| Formula | Space group | Method | Result | experimental value |
|---|---|---|---|---|
| Ag2HgSnSeS3 | Cm | HSEsol | calculated direct band gap 0.73 eV; ρ 5.98 g/cm^3; formation energy with respect to competing phases 6 meV per atom | - |
| CuAlSnS4 | Imma | HSE06 hybrid DFT | calculated direct band gap 1.51 eV; calculated electronic band gap Eg with SOC included 1.45 eV | - |
| Pb3Bi2Se6 | R-3m | HSE06+D3 | calculated direct band gap 0.68 eV; calculated electronic band gap Eg with SOC included 0.00 eV; ρ 8.29 g/cm^3; formation energy with respect to competing phases 4 meV per atom | - |
| CNSOF5 | P-1 | r2SCAN+rVV10 | calculated direct band gap 5.16 eV | - |
| chalcopyrite AgAlS2 | - | HSE06 hybrid DFT | calculated direct band gap 3.16 eV; calculated electronic band gap Eg with SOC included 3.15 eV | band gap = 3.13 eV (single crystal, room-temperature gap), band gap = 3.19 eV (the energy of the direct band-edge exciton, at 300 K, by thermoreflectance spectroscopy, on a single crystal) |
| Ba3Bi2Se6 | C2/m | HSE06 hybrid DFT | calculated direct band gap 1.28 eV; calculated electronic band gap Eg with SOC included 0.87 eV | - |
| BaAg2SiTe4 | I222 | HSE06 hybrid DFT | calculated direct band gap 0.38 eV | - |
| BaRu2O8 | C2/m | r2SCAN+U | calculated direct band gap 0.37 eV | - |